DFT results

| formula | space group | case | theory | remark | result | lab value |
|---|---|---|---|---|---|---|
| BaSrCa₃O₅ (barium strontium calcium oxide) | Cm, monoclinic | - | DFT-PBEsol | - | polycrystalline transverse sound velocity 3.580 km/s; Debye characteristic temperature from elastic data 473.5 K | - |
| Be₄Se₃O | P4̄3m, cubic | - | WC | - | average electron effective mass 0.37 m₀ | - |
| LaRu₂AsP | I4mm, tetragonal | - | SevenNet-0 (machine-learned potential) | without LO-TO splitting | highest Γ-point phonon frequency 357 1/cm | - |
| 2H-TaS₂ | - | biaxial ε∥ = +3%, (0001) plane | r²SCAN+D3(BJ) | - | atomic volume 20.2 Å^3/atom | unstrained TaS2 (P63/mmc): volume = 19.18 Å³/atom (diffraction) |
| YZrSnC (yttrium zirconium tin carbide) | P6̄m2, hexagonal | - | PET-OMAD-S (machine-learned potential) | - | softest optical mode frequency at q = 0 (negative if unstable) 55.91 1/cm | - |
| AgHfSb (silver hafnium antimonide) | P4/nmm, tetragonal | - | DFT-PBEsol | - | softest optical mode frequency at q = 0 (negative if unstable) 66.58 1/cm | - |
| PtS | P42/m | -3% uniaxial strain along [110] | TPSSh | - | calculated electronic band gap 0.88 eV | unstrained PtS (P42/mmc): optical gap = 0.8 eV (300 K, direct) |
| Y3TaSe7 | Cmcm | - | BEEF-vdW | - | softest optical mode frequency at q = 0 (negative if unstable) -96.41 1/cm | - |
| Cd₅OSe₄ | I4̄m2, tetragonal | at the lattice parameters of Cd₅OS₄ | DFT-HSE06 | - | softest optical mode frequency at q = 0 (negative if unstable) 14.24 1/cm | - |
| Ga₃NPAs | P3m1, trigonal | 10 GPa | DFT-PBEsol | - | atomic volume 16.3 Å^3/atom | - |
| Ti₄Pt₄PbSi₃ (titanium platinum lead silicide) | I4̄2m, tetragonal | at the lattice parameters of Ti₄Pt₄GeSi₃ | OFR2 | - | calculated Eg^dir 1.078 eV | - |
| La-Hg-Zn compound La₄Hg₃Zn | P4/mmm, tetragonal | 8 GPa | DFT-PBEsol | without LO-TO splitting | highest Γ-point phonon frequency 147 1/cm | - |
| Lu2MoO6 | I-42m | - | DFT-HSE06 | - | atomic volume 13.6 Å^3/atom | - |
| Sr₃InO (strontium indium oxide) | Pm3̄m, cubic | - | DFT-PBEsol | without LO-TO splitting | highest Γ-point phonon frequency 220 1/cm | - |
| LuHfSbO6 | P312 | on the lattice of LaHfSbO6 | DD-r²SCANH+SOC | - | calculated electronic band gap 5.75 eV | - |
| BeZnSnPbBi₄ | I4̄, tetragonal | - | PET-OMat-S (machine-learned potential) | - | softest optical mode frequency at q = 0 (negative if unstable) 31.65 1/cm | - |